DFT results

When MgCo$_{6}$Ge$_{6}$ in P6/mmm is calculated with PET-OMat-S (machine-learned potential), the V/N is 13.2 Å³ per atom. Measurements on it find a volume of 13.27 Å³/atom (diffraction).
When NbCoAl$_{2}$ in P4/mmm (AFM, alternating (100) planes) is calculated with DFT (PBEsol), the V/N is 14.1 Å³ per atom.
We ran rev-vdW-DF2 on 2H delafossite copper indium oxide and found that its V/N is 14.3 Å³ per atom. In experiments on CuInO2 (R-3m), the volume is 13.60 Å³/atom (diffraction).
When Fe$_{3}$CoPt$_{3}$ in Cm is calculated with DFT (PBEsol), the V/N is 13.0 Å³ per atom.